| Crystal | Space group | Case | Method | Remark | Result | measured |
|---|---|---|---|---|---|---|
| SnGe₂SiSe₈ | P4̄, tetragonal | (100) in-plane biaxial strain of -1% | DFT (PBEsol) | - | energy relative to the unstrained cell 0.914 meV/atom; mean in-plane stress, positive in tension -0.505 GPa | - |
| Sc₄Sb₂SiP | P3̄m1, trigonal | - | HSE06 hybrid DFT | - | volume 22 Å³ per atom | - |
| Pb₂SnHf₃O₉ | P4/mmm, tetragonal | - | DFT-LDA | doubtful | hole mass (harmonic mean over directions) 0.459 m_e | - |
| Sn₃Ge₇Si₂ | Cm, monoclinic | - | rev-vdW-DF2 | - | density of states within about 0.4 eV of the Fermi level 0.134 states/eV per atom | - |
| Ag₅Ni₄ | I4/mmm, tetragonal | - | r2SCAN meta-GGA | - | density 9.995 g/cm³; mean distance to the nearest neighbour 2.608 Å; lattice constant a 2.859 Å; lattice constant c 31.46 Å; mean distance from the Ni site to its first shell of neighbours 2.546 Å | - |
| Rh2ZnAuBi8 | I4/mmm | - | DFT (PBEsol) | without LO-TO splitting | top optical phonon 131 cm⁻¹ | - |
| β-TeO2 | Pbca | at 8 GPa | HSE06+D3 | - | volume 13 Å³ per atom | TeO2 (Pbca) at ambient pressure: volume 15.36 Å³/atom (diffraction) |
| Y₂Pt₄ZnGa₃ | P4̄m2, tetragonal | - | DFT-LDA | - | volume 17 Å³ per atom | - |